Simulation summary

Q: What does HSEsol give for ScInN2 (space group P3m1, no. 156)?
A: The calculated direct gap E_g,dir is 2.298 eV.

Task: estimate the PBEsol result for anatase HfO2 (under 9 GPa pressure).
Answer: electron band mass 0.55 m_e

Q: What does PBE give for NiIn4 (space group Ccce, no. 68) (-1% isotropic strain within the (001) plane)?
A: The distance from indium to the furthest atom in its first coordination sphere is 3.151 Å.

Task: estimate the LDA result for TaMo3S8 (space group P-6m2, no. 187) (+3% isotropic strain within the (0001) plane).
Answer: calculated VBM–CBM gap 0.00 eV

Q: What does LDA give for La3Ti2AlO9 (space group P4/mmm, no. 123) ((100) plane strained biaxially by +2%, remaining dimensions unchanged)?
A: The average DOS within approximately ±0.4 eV of the Fermi level is 0.274 states/eV per atom.

Task: estimate the PBE0 result for CsCrP2Se7 (space group C2) (+0.5% uniaxial strain along [100]).
Answer: magnetization M 0.27 μB/atom

Task: estimate the revPBE result for HfZr3S8 (space group P-4m2, no. 115).
Answer: minimum optical phonon frequency ω_min at the Γ point (imaginary modes negative) -70.84 1/cm

Task: estimate the PBE+U result for MnZnO2 (space group P3m1, no. 156).
Answer: calculated VBM–CBM gap 0.00 eV

Q: What does LDA (VWN) give for HfNb2Mo3N6 (space group P-6m2, no. 187) (P-6m2 ordering, 17% unlike pairs)?
A: The average DOS within approximately ±0.4 eV of the Fermi level is 0.470 states/eV per atom.

Task: estimate the PBEsol result for NiZnGa2 (space group P-3m1, no. 164) (under 4 GPa pressure).
Answer: volume strain ε_V -3.993 %

Q: What does HSE06@PBE give for Al3GaP4 (space group P-43m, no. 215)?
A: The calculated direct gap E_g,dir is 2.314 eV.

Task: estimate the GFN1-xTB (tight binding) result for WMo3S2Se6 (space group Cm, no. 8) (remark: doubtful: it relaxed to a cell whose proportions differ from the given one's by over 8%).
Answer: average volume per atom 19.2 Å^3/atom

In the lab, PdSi (Pnma) at ambient pressure shows a volume of 14.51 Å³/atom (diffraction).
Task: estimate the PET-OMat-S (machine-learned potential) result for PdSi (space group Fm-3m, no. 225) (under 1.5 GPa pressure).
Answer: average volume per atom 15.9 Å^3/atom

Experiment gives PbZr0.5Ti0.5O3 (alloy) a shear modulus of 30 GPa (ceramic, sample possibly porous).
Q: What does PBE give for Pb2ZrTiO6 (space group P4/mmm)?
A: The Voigt–Reuss–Hill shear modulus is 83.58 GPa, the modulus of elasticity (Hill average) is 214.5 GPa, the elastic stiffness constant C11 is 278.3 GPa, the elastic stiffness constant C12 is 119.5 GPa and the elastic stiffness constant C13 is 101.5 GPa.

Q: What does PBE give for a free-standing 2D crystal of IrNbS4?
A: The conduction band minimum below the vacuum level is 4.93 eV.

Task: estimate the PBE result for NbMoN2 (space group P-6m2, no. 187) (+2% isotropic strain within the (0001) plane).
Answer: average DOS within approximately ±0.2 eV of the Fermi level 0.485 states/eV per atom, ⟨v_F⟩ 3.738 10⁵ m/s, total energy per atom referenced to zero strain 16.51 meV per atom and mean in-plane stress σ_∥ (positive = tensile) 12.21 GPa

Q: What does PBEsol give for HfZr3O8 (space group Amm2, no. 38) (-2% isotropic strain within the (001) plane) (remark: doubtful)?
A: The directional harmonic mean hole mass ⟨1/m_h*⟩⁻¹ is 1.193 m_e.

Q: What does PBE0@PBE give for a sheet of SnSb2Te4 (+6% uniaxial strain in its plane, at right angles to a shortest lattice vector)?
A: The calculated direct gap E_g,dir is 1.197 eV.

Task: estimate the PBE result for Sn2GeSi (space group C2/m, no. 12) (+4.5% isotropic strain within the (100) plane).
Answer: total energy per atom referenced to zero strain 37.57 meV per atom and mean in-plane stress σ_∥ (positive = tensile) 4.311 GPa

Task: estimate the EAM (force field) result for TiAgAl2 (space group P4/mmm) (at 1.5 GPa) (remark: doubtful: it relaxed to a cell whose proportions differ from the given one's by over 8%).
Answer: average volume per atom 17.0 Å^3/atom

Task: estimate the PBEsol result for rhombohedral LaGaO3 (+0.75% isotropic strain within the (0001) plane).
Answer: total energy per atom referenced to zero strain 1.354 meV per atom and mean in-plane stress σ_∥ (positive = tensile) 2.724 GPa

In experiments on MnZn3 (Pm-3m), the volume is 14.38 Å³/atom (diffraction).
Q: What does PBEsol give for MnZn3 (space group Pm-3m, no. 221) (remark: not the ground state)?
A: The average volume per atom is 13.0 Å^3/atom.

Q: What does PBE give for Mg3ZnO4 (space group P-43m, no. 215)?
A: The calculated VBM–CBM gap is 2.65 eV.

Task: estimate the PBE result for SnGeSi4N8 (space group Pm) (-2.4% uniaxial strain along [100]).
Answer: average volume per atom 11.7 Å^3/atom